{"compound": "rubidium hexaiodoplatinate (Rb2PtI6)", "space_group": "Fm-3m, #225", "system": "neutral O interstitial (O_i), supercell size: 36 atoms, reference: pure elements", "method": "DFT (PBE)", "remark": "doubtful", "formation energy [eV]": 1.78}
{"compound": "chalcopyrite copper gallium selenide", "system": "neutral Se vacancy (VSe), 32-atom supercell", "method": "r2SCAN meta-GGA", "calculated widest gap near the Fermi level [eV]": 0.621, "calculated gap between filled and empty levels [eV]": 0.621, "expt.": "undoped CuGaSe2 (chalcopyrite, I-42d): band gap = 1.68 eV"}
{"compound": "ScCd3", "space_group": "P63/mmc", "system": "Lu substituting for Sc, 1 in 6", "method": "PET-OMat-S (machine-learned potential)", "substitution energy [eV]": 0.03}
{"compound": "In4GaSb2As3", "space_group": "Cm, #8", "method": "DFT-LDA", "formation energy [eV per atom]": -0.17}
{"compound": "body-centered tetragonal tin", "space_group": "I4/mmm, #139", "method": "DFT (PBE)", "density of states within about 0.4 eV of the Fermi level [states/eV per atom]": 0.550, "elastic constant C11 [GPa]": 58.10, "elastic constant C12 [GPa]": 44.36, "elastic constant C13 [GPa]": 47.87, "elastic constant C33 [GPa]": 39.66, "elastic constant C44 [GPa]": 12.38}
{"compound": "calcium fluoride (CaF2)", "system": "film, in (111) orientation,, t ≈ 13 Å, outermost F atoms replaced with Br", "method": "DFT (PBE)", "electron affinity [eV]": 3.20}
{"compound": "ScIn3O6", "space_group": "Pc, #7", "method": "DFT (PBEsol)", "remark": "doubtful: it includes the strain energy of another functional's geometry", "energy of mixing from In2O3 and Sc2O3 in the Pbcn structure [meV/atom]": 13.45}
{"compound": "ReRu3", "space_group": "P63/mmc", "system": "(0001) surface, 8.6 Å film", "method": "DFT (PBE)", "remark": "doubtful: it includes the strain energy of another functional's geometry", "surface energy [J/m²]": 2.75}
{"compound": "K6MnSe4", "space_group": "P6_3mc, #186", "method": "HSE06 hybrid DFT", "calculated widest gap near the Fermi level [eV]": 2.405, "calculated gap between filled and empty levels [eV]": 2.405, "largest spin moment on one atom [μB]": 4.426}
{"compound": "wurtzite zinc sulphide", "system": "(10-10) surface plane, film thickness 16.7 Å", "method": "PET-OMAD-S (machine-learned potential)", "surface energy [J/m²]": 0.46}
{"compound": "α-HFeO2", "method": "DFT (PBE)", "largest spin moment on one atom [μB]": 3.665, "expt.": "ordered moment = 4.45 μB (powder, for Fe, neutron diffraction)"}
{"compound": "alpha-gallium(III) oxide", "method": "DFT (PBE)", "volume [Å³ per atom]": 10.1, "expt.": "Ga2O3 (C2/m): volume = 10.44 Å³/atom (273 K, diffraction)"}
{"compound": "Co", "system": "(0001) film, about 8 Å thick, with Cu for the outermost Co", "method": "r2SCAN meta-GGA", "magnetic moment [μB per atom]": 0.85}
{"compound": "Pd3Ag", "space_group": "I4/mmm, #139", "system": "(100) surface plane, film thickness 7.8 Å", "method": "DFT-LDA", "remark": "doubtful: it includes the strain energy of another functional's geometry", "surface energy [J/m²]": 1.93}
{"compound": "Ga2AlN3", "space_group": "Cm", "method": "DFT (PBE)", "mean electronic relative permittivity": 5.436, "long-wavelength refractive index (mean over directions)": 2.332}
{"compound": "Ge2Sc2Te5", "space_group": "Cm, #8", "method": "PET-MAD-S 1.6 (machine-learned potential)", "volume [Å³ per atom]": 29.4}
{"compound": "Sc2GaN3", "space_group": "P-3m1", "system": "(10-10) surface, 5.5 Å film", "method": "DFT (PBEsol)", "ionization energy [eV]": 5.42}
{"compound": "Sn2GeSi", "space_group": "R3m, #160", "system": "(11-20) surface plane, H-passivated thin film, t = 6.4 Å", "method": "PBE+D3", "calculated band gap [eV]": 1.10}
{"compound": "V2RuFe", "space_group": "P4/mmm, #123", "system": "(110) surface plane, film thickness 4.1 Å", "method": "SevenNet-l3i5 (machine-learned potential)", "surface energy [J/m²]": 1.93}
{"compound": "Cd2ZnSTe2", "space_group": "P3m1", "method": "PET-MAD-S 1.6 (machine-learned potential)", "volume [Å³ per atom]": 29.5}
{"compound": "WMo2Si6", "space_group": "C222, #21", "system": "(001) surface plane, film thickness 6.6 Å", "method": "DFT (PBEsol)", "work function [eV]": 4.32}
{"compound": "Ba2Ni5Ge4", "space_group": "C2/m, #12", "system": "(100) surface plane, film thickness 16.2 Å", "method": "WC", "work function [eV]": 2.49}
{"compound": "rutile vanadium dioxide", "method": "HSE06 hybrid DFT", "largest spin moment on one atom [μB]": 0.838}
{"compound": "Ba2ZrSnO6", "space_group": "Fm-3m, #225", "system": "neutral O vacancy (VO), supercell size: 40 atoms, reference: pure elements", "method": "SevenNet-0 (machine-learned potential)", "formation energy [eV]": 4.54}
{"compound": "caesium oxide (Cs2O)", "space_group": "R-3m, #166", "system": "(11-20) surface plane, film thickness 6.4 Å", "method": "r2SCAN meta-GGA", "calculated band gap [eV]": 0.90, "expt.": "bulk Cs2O (R-3m): band gap = 2.0 eV"}
{"compound": "YInSc4Al4N10", "space_group": "P-1, #2", "method": "optB88-vdW", "calculated band gap [eV]": 1.04}
{"compound": "CdHgSeTe", "space_group": "P3m1, #156", "method": "DFT (PBEsol)", "remark": "doubtful", "shear modulus (Hill average) [GPa]": 12.92, "Young's modulus (Hill average) [GPa]": 35.39, "elastic constant C11 [GPa]": 62.35, "elastic constant C12 [GPa]": 39.72, "elastic constant C13 [GPa]": 31.38, "elastic constant C33 [GPa]": 76.83}
{"compound": "La2Pd4AsP3", "space_group": "Amm2, #38", "method": "DFT (PBE)", "remark": "doubtful: it includes the strain energy of another functional's geometry", "formation energy [eV per atom]": -0.96}
{"compound": "CrTaN2", "space_group": "Cm, #8", "system": "(010) surface plane, film thickness 4.1 Å", "method": "PET-OMat-S (machine-learned potential)", "remark": "not the ground state", "surface energy [J/m²]": 1.35}
{"compound": "VSe2", "space_group": "P-3m1", "system": "sheet, 1 layer", "method": "DFT-LDA", "remark": "not the ground state", "work function [eV]": 5.29, "expt.": "VSe2 (P-3m1): work function = 5 eV (film, 1 layer, 300 K, synchrotron photoemission)"}
{"compound": "KO3Br", "space_group": "R3m", "system": "(11-20) surface, 8.9 Å film", "method": "r2SCAN meta-GGA", "surface energy [J/m²]": 0.20}
{"compound": "HfPtSSe3", "space_group": "Pm, #6", "system": "neutral Hf vacancy (VHf), 24-atom supercell", "method": "DFT (PBE)", "net spin moment of the cell [μB]": 0.000, "largest spin moment on one atom [μB]": 0.000}